Calculated properties

crystal; symmetry; system; experiment; method; remark; result
NiRhScY; F-43m; -; -; DFT-PBEsol; -; "elastic modulus C44 38.50 GPa; direction-averaged ω_p 5.607 eV; direction-averaged ρλ 9.551 10⁻¹⁶ Ω m²; VRH Poisson's ratio 0.358; longitudinal sound velocity v_l (polycrystalline) 4.877 km s⁻¹; shear sound speed (polycrystalline) 2.291 km s⁻¹"
NiRhHg2Mg2; C2; -; -; LDA (VWN); -; computed E_g 0.00 eV
BaAsSi; P-6m2; -; -; DFT-HSE06; -; computed E_g 0.00 eV
PbBrI; P21/m; -1% biaxial strain in the (100) plane; -; DSH; -; computed direct band gap 3.844 eV
C11b AlCr2; I4/mmm; ε_[100] = +1%, uniaxial; -; DFT (LDA); -; computed E_g 0.00 eV
GaIn5Sb6; P3m1; -; -; DFT-PBEsol; -; ΔE_f -0.05 eV/atom
ThSiSe; I4/mmm; sheared by +4.5% between the [110] and [001] axes; -; DFT-PBEsol; -; "average nearest-neighbor distance 2.890 Å; shortest Si–neighbor distance in the first coordination shell 2.797 Å; distance from Si to its farthest first-shell neighbor 3.069 Å"
TiF (titanium(I) fluoride); R-3m; -; -; r²SCAN+D3(BJ)-ATM; -; "D(E) averaged from about 0.2 eV below to about 0.2 eV above E_F 0.328 states/eV per atom; mean carrier speed at the Fermi energy 1.568 10⁵ m/s"
In2Te5 (diindium pentatelluride); C2/m; ε_[010] = +0.75%, uniaxial; unstrained In2Te5 (C2/c): volume = 35.19 Å³/atom (diffraction); rVV10; -; V/N 35.6 Å³/atom
In4CsBr5; I4/m; -; -; HISS+SOC; -; computed direct band gap 2.782 eV
GaZnTaGe; I-4m2; -; -; DFT-PBEsol; -; computed E_g 0.00 eV
4H-SnS2; P63mc; -1% biaxial strain in the (0001) plane; -; r²SCAN+D3(BJ); -; "total energy per atom referenced to zero strain 2.507 meV atom⁻¹; avg. in-plane stress (+ = tension) -1.709 GPa"
ZnV; P21/m; -; -; optB88-vdW; -; D(E) averaged from about 0.2 eV below to about 0.2 eV above E_F 0.900 states/eV per atom
SnCuNi2; I4/mmm; +1% biaxial strain parallel to (001); -; PET-MAD-S 1.6 (machine-learned potential); without LO-TO splitting; top zone-centre optical mode 238 cm-1
BaCa; P-3m1; -; -; DFT-HSE06; -; computed E_g 0.00 eV
Cu3SrBaO5; Amm2; -; -; PBEsol+DMFT; -; "largest lasting magnetic moment of any d shell in the paramagnetic regime 0.379 μ_B; maximum equal-time d-shell moment 0.913 μ_B; quasiparticle mass renormalisation 3.178"
β-gallium mononitride; -; -3% biaxial strain parallel to (110); -; rMS-RPBEl; -; "total energy per atom referenced to zero strain 29.07 meV atom⁻¹; avg. in-plane stress (+ = tension) -13.23 GPa"
CuAuZr2; I4/mmm; -; -; DFT-PBEsol; -; "minimum optical phonon frequency ω_min at the Γ point (imaginary modes negative) 101.4 cm-1; phonon-limited in-plane resistivity ρ_ab at 300 K 25.06 μΩ cm; ρ_c (phonon-limited, 300 K) 30.07 μΩ cm; electron-phonon coupling constant λ 0.985; electronic mean free path ℓ at 300 K 2.808 nm"
Y3AlN4; R3m; -; -; DFT-HSE06; -; ΔE_f -1.34 eV/atom
Ru5Ge2Si3; P4/mmm; -; -; DFT-r2SCAN; -; electrical resistivity at 300 K 5.5 μΩ cm
Pb2TeBr2; R-3m; -; -; rVV10; without LO-TO splitting; top zone-centre optical mode 128 cm-1
AlPtCoMn; F-43m; -; -; PBEsol+SOC; -; "D(E) averaged from about 0.2 eV below to about 0.2 eV above E_F 0.255 states/eV per atom; maximum local spin moment 3.376 μ_B; largest absolute orbital contribution to an atom's magnetic moment 0.042 μ_B"
PdCsBr3; C2/m; +1.5% biaxial strain parallel to (100); -; r²SCAN+D3(BJ)-ATM; -; "total energy per atom referenced to zero strain 0.776 meV atom⁻¹; avg. in-plane stress (+ = tension) 0.229 GPa"
SrThCl6; R-3; +1.5% shear strain between [11-20] and [0001]; -; r²SCAN+D4; -; static k value 7.3
CuNiSn4; R-3m; -; -; BEEF-vdW; -; ΔE_f -0.05 eV/atom
Al2Ni3Ca; P6/mmm; -; -; SevenNet-l3i5 (machine-learned potential); -; ΔE_f -0.50 eV/atom
NiCo2W; P4/mmm; -; -; AM05; without LO-TO splitting; top zone-centre optical mode 280 cm-1
Al2In3P2As3; R3m; -; -; GFN1-xTB (tight binding); -; V/N 24.3 Å³/atom
ZnCuRhMg; Pmmm; -; -; DFT-HSE06; -; computed E_g 0.00 eV
AgBa2P; R3m; -; -; DFT-PBEsol; doubtful; static k value 16.8
Al4CS2O2; Cmc21; -; -; r²SCAN+rVV10; -; V/N 16.2 Å³/atom
In2MgSr; Fm-3m; -; -; DFT-PBEsol; without LO-TO splitting; top zone-centre optical mode 150 cm-1